Task: estimate the r2SCAN+SOC result for hcp Hf (ε_[11-20] = +2%, uniaxial).
Answer: calculated electronic band gap 0.00 eV
As measured, unstrained Hf (P63/mmc) has a band gap of 0 eV (a metal, no gap).